Simulation summary

formula	space group	system	method	remark	result	experimental value
VCo6Ge	No. 123	(001)-plane biaxial strain: -1%	TASK	doubtful	calculated VBM–CBM gap 0.0 eV	-
Ni2C	No. 136	at the lattice parameters of Ni2N	PBEsol+DMFT	-	calculated VBM–CBM gap 0.0 eV	-
Li2O	Pnma	-1.5% biaxial strain in the (100) plane	HSE06+BSE	-	E_b (lowest direct exciton) 1.117 eV; E_opt (first bright exciton) 6.768 eV; refractive index at 589 nm including excitonic effects 1.859	unstrained Li2O (Fm-3m): refractive index 1.644 (at 589 nm, handbook value)
CeNi2P2	I4/mmm	+1.6% biaxial strain in the (100) plane	LAK	doubtful: the average over energy may be far from the value at the Fermi level itself, and can even change the other way	N(E) within ~0.2 eV of E_F 0.995 states/eV per atom	-
AuAg	No. 221	-	SCAN+rVV10	-	N(E) within ~0.2 eV of E_F 0.262 states/eV per atom; Fermi-surface average of v_F 13.77 10⁵ m/s; energy difference ΔE with respect to the P21/m phase 46.71 meV atom⁻¹	-
NbW4Mo5	No. 123	-	GGA-PBEsol	-	calculated VBM–CBM gap 0.0 eV	-
Ta4IrZn3	No. 47	-	LDA	-	N(E) within ~0.2 eV of E_F 0.523 states/eV per atom	-
Fe5Pt3	No. 139	-	r²SCAN	-	elastic constant C13 180.9 GPa; elastic constant C33 232.8 GPa; elastic constant C44 35.26 GPa; maximum local spin moment 3.187 Bohr magnetons; Hill-averaged Poisson ratio 0.412; polycrystalline longitudinal sound velocity 4.362 km s⁻¹	-
ZnOsPd6	P4/mmm	-	MACE-MPA-0 (machine-learned potential)	-	elastic constant C44 90.61 GPa; Hill-averaged Poisson ratio 0.323; polycrystalline longitudinal sound velocity 4.660 km s⁻¹; transverse elastic wave velocity in the polycrystal 2.383 km s⁻¹; θ_D from elastic constants 322.1 K	-
MnNi2Al5	No. 139	-	WC	-	N(E) within ~0.2 eV of E_F 0.334 states/eV per atom; spin polarization around the Fermi energy -5.75 %; maximum local spin moment 2.397 Bohr magnetons	-
IrAsTe	Pmn21	-	HSE06	doubtful: it includes the strain energy of another functional's geometry	ΔH_f -0.6 eV atom⁻¹	-
Mn4CuAl5	No. 123	-	PET-OMat-S (machine-learned potential)	without LO-TO splitting	maximum zone-center phonon frequency (no LO-TO splitting) 328 cm-1	-
Mg3MnO4	Cmmm	-	rigid-ion Morse (force field)	-	atomic volume 10 Å^3/atom	-
HfGeO4 (hafnium germanate)	No. 65	-	GGA-PBEsol	-	conduction-band effective mass 0.34 mₑ	-
InNbO4 (indium orthoniobate)	No. 9	-	SevenNet-0 (machine-learned potential)	-	ΔH_f -2.2 eV atom⁻¹	-
ScZr3Cu4	I4/mmm	I4/mmm order with 42% unlike pairs	GGA-PBEsol	-	ΔH_f -0.1 eV atom⁻¹	-
CoCuAl2	No. 44	-	GGA-PBEsol	-	D_calc 5.872 g/cc; mean nearest-neighbor separation 2.454 Å; a-axis length 2.743 Å; unit-cell edge length b 7.706 Å; lattice constant c 4.722 Å; mean distance d_avg of the 12 nearest atoms from the Co site 2.604 Å	-
ordered Ba0.25Ca0.75S	No. 123	-	HSE06	-	calculated minimum direct band gap 3.112 eV	-
ordered Ge0.75Si0.25	No. 51	-	GGA-PBEsol	-	ΔH_f 0.0 eV atom⁻¹	-
MnCo2InN	P4/mmm	+1.6% uniaxial strain along [001]	GGA-PBEsol	-	net magnetic moment μ 0.8 μB per atom	-
Li2UF8	No. 139	-	GGA-PBEsol	-	static relative permittivity 54	-
Sn2Si4GeC	No. 6	under 1.5 GPa	AM05	-	calculated VBM–CBM gap 0.0 eV	-
TaMo3	No. 71	+2% [001] uniaxial strain	LDA	-	N(E) within ~0.2 eV of E_F 0.494 states/eV per atom; Fermi-surface average of v_F 7.216 10⁵ m/s	-
Ta2W2Ir	I4/mmm	-	r²SCAN	-	elastic constant C33 420.4 GPa; elastic constant C44 92.75 GPa; Hill-averaged Poisson ratio 0.375	-
ScPdGa	No. 189	-	HSE06	-	N(E) within ~0.2 eV of E_F 0.410 states/eV per atom	-
SnSe2	R-3m	-	HSE06+D3	-	calculated VBM–CBM gap 1.2 eV	SnSe2 (phase not stated): band gap 1.0 eV (indirect, bulk)
Mo3Co4Sn2	No. 164	shear strain of +3.38% between the [1-100] and [0001] directions	r2SCAN+rVV10	-	net magnetic moment μ 0.8 μB per atom	-
Mg2ZrSiO6	R3	-	RS-DDH	-	calculated VBM–CBM gap 7.1 eV	-
ordered MoS0.5Se1.5	No. 156	(0001)-plane biaxial strain: +3%	HSE06@PBE	-	calculated minimum direct band gap 1.238 eV	-
Hf2TaSi2	P4/mbm	-	LAK	doubtful: it includes the strain energy of another functional's geometry	ΔH_f -0.8 eV atom⁻¹	-
L11 PtCu	R-3m	-1% uniaxial strain along [11-20]	MACE-MPA-0 (machine-learned potential)	-	strain energy 1.025 meV atom⁻¹; σ_uniaxial (tensile > 0) -2.401 GPa	-
LaCe2Fe3Ge9	No. 42	(001)-plane biaxial strain: +1%	r²SCAN	-	atomic volume 18 Å^3/atom	-